{"compound": "cubic spinel zinc gallate", "method": "PBEsol, at 300 K with vibrations", "finite-temperature volume V at 300 K (DFT-PBEsol, vibrations included) [A^3/atom]": 10.47}
{"compound": "chalcopyrite copper aluminum sulfide", "method": "PBEsol, at 300 K with vibrations", "finite-temperature volume V at 300 K (DFT-PBEsol, vibrations included) [A^3/atom]": 18.22, "measured": "volume = 18.38 Å³/atom (diffraction)"}